Simulation summary

Calculations on the (100) surface of TaNbTe8 (P422) (19.4 Å film) with PBE yield a work function of 4.60 eV.
With MS2, we obtain for a film with its surfaces parallel to the (110) planes of InAs (about 9 Å thick) a theoretical smallest direct gap of 1.065 eV.
With PBEsol, we obtain for the (0001) surface of LiFe6Ge4 (R-3m) (19.1 Å film) (remark: doubtful) a spin polarisation near the Fermi level of -36.10 %.
Calculations on WMoS2Se2 (P-6m2) with PBE0@PBE yield a theoretical widest gap near the Fermi level of 1.990 eV and a theoretical gap between filled and empty levels of 1.990 eV. When WMoS2Se2 (alloy, P63/mmc) is measured, the optical gap is 1.74 eV (nanostructure, UV-Vis absorbance).